{"compound": "Rh6Al2B", "space_group": "#225", "method": "r2SCAN meta-GGA", "cell volume per atom [Å^3/atom]": 13.2}
{"compound": "CsHoZnTe3", "space_group": "#63", "method": "r2SCAN+rVV10", "cell volume per atom [Å^3/atom]": 35.2, "measured": "volume = 35.31 Å³/atom (153 K, diffraction)"}
{"compound": "Ag3Zn3Al", "space_group": "#176", "method": "r2SCAN meta-GGA", "cell volume per atom [Å^3/atom]": 15.5}
{"compound": "Rb2KMgF6", "space_group": "#87", "method": "r2SCAN meta-GGA", "cell volume per atom [Å^3/atom]": 17.6}
{"compound": "Mg6ZnIn", "space_group": "#187", "method": "r2SCAN meta-GGA", "cell volume per atom [Å^3/atom]": 21.0}
{"compound": "Nb5Ru10ZnB4", "space_group": "P4/m", "method": "r2SCAN meta-GGA", "cell volume per atom [Å^3/atom]": 13.0}
{"compound": "La3Al3Si2", "space_group": "#63", "method": "r2SCAN meta-GGA", "cell volume per atom [Å^3/atom]": 25.0}
{"compound": "Na5Ti2S6", "space_group": "#15", "method": "r2SCAN meta-GGA", "cell volume per atom [Å^3/atom]": 24.2}
{"compound": "Ca2Rh4Sn3Sb", "space_group": "#115", "method": "r2SCAN meta-GGA", "cell volume per atom [Å^3/atom]": 21.3}
{"compound": "Pt2RhS4", "space_group": "#74", "method": "r2SCAN meta-GGA", "cell volume per atom [Å^3/atom]": 17.5}
{"compound": "Fr2H2Po", "space_group": "#15", "method": "r2SCAN+rVV10", "cell volume per atom [Å^3/atom]": 38.0}
{"compound": "Pt9AgZn2", "space_group": "#123", "method": "r2SCAN meta-GGA", "cell volume per atom [Å^3/atom]": 15.1}
{"compound": "SrMg3Pd2", "space_group": "P6/mmm", "method": "r2SCAN meta-GGA", "cell volume per atom [Å^3/atom]": 22.0}
{"compound": "Nb6NiIr", "space_group": "#200", "method": "r2SCAN meta-GGA", "cell volume per atom [Å^3/atom]": 16.7}
{"compound": "CrFeRh", "space_group": "I4mm", "method": "r2SCAN meta-GGA", "cell volume per atom [Å^3/atom]": 13.4}
{"compound": "CeNi12B6", "space_group": "#36", "method": "r2SCAN meta-GGA", "cell volume per atom [Å^3/atom]": 10.1, "measured": "volume = 10.35 Å³/atom (diffraction)"}
{"compound": "AgMnSnSe4", "space_group": "#74", "method": "r2SCAN meta-GGA", "cell volume per atom [Å^3/atom]": 24.3}
{"compound": "L12 CrNi3", "space_group": "#221", "method": "r2SCAN meta-GGA", "cell volume per atom [Å^3/atom]": 11.0}
{"compound": "ScNb6Sn6", "space_group": "#191", "method": "r2SCAN meta-GGA", "cell volume per atom [Å^3/atom]": 21.2}
{"compound": "RbAgYBr5", "space_group": "#15", "method": "r2SCAN+rVV10", "cell volume per atom [Å^3/atom]": 34.3}
{"compound": "BiSb (bismuth antimonide)", "space_group": "#51", "method": "r2SCAN+rVV10", "cell volume per atom [Å^3/atom]": 33.3}
{"compound": "Cs3Tl3VBr8", "space_group": "#166", "method": "r2SCAN+U+rVV10", "cell volume per atom [Å^3/atom]": 41.4}
{"compound": "Na2Hg(CO3)2", "space_group": "#148", "method": "r2SCAN meta-GGA", "cell volume per atom [Å^3/atom]": 11.9}
{"compound": "Hf4Co4Si7", "space_group": "#139", "method": "r2SCAN meta-GGA", "cell volume per atom [Å^3/atom]": 13.6}
{"compound": "V2CrMn3", "space_group": "#123", "method": "r2SCAN meta-GGA", "cell volume per atom [Å^3/atom]": 13.7}
{"compound": "C13H6Br2ClN2O3Re", "space_group": "#2", "method": "r2SCAN+rVV10", "cell volume per atom [Å^3/atom]": 13.9}
{"compound": "HfNi4Ru", "space_group": "#216", "method": "r2SCAN meta-GGA", "cell volume per atom [Å^3/atom]": 12.5}
{"compound": "Hf2Zr7", "space_group": "P-62m", "method": "r2SCAN meta-GGA", "cell volume per atom [Å^3/atom]": 23.1}
{"compound": "FeRh2Zn", "space_group": "#225", "method": "r2SCAN meta-GGA", "cell volume per atom [Å^3/atom]": 13.2}
{"compound": "YTi6Ge4", "space_group": "#166", "method": "r2SCAN meta-GGA", "cell volume per atom [Å^3/atom]": 17.5}
{"compound": "TmIrSn", "space_group": "#189", "method": "r2SCAN meta-GGA", "cell volume per atom [Å^3/atom]": 20.4}
{"compound": "AgCuPdO4", "space_group": "Imma", "method": "r2SCAN meta-GGA", "cell volume per atom [Å^3/atom]": 11.8}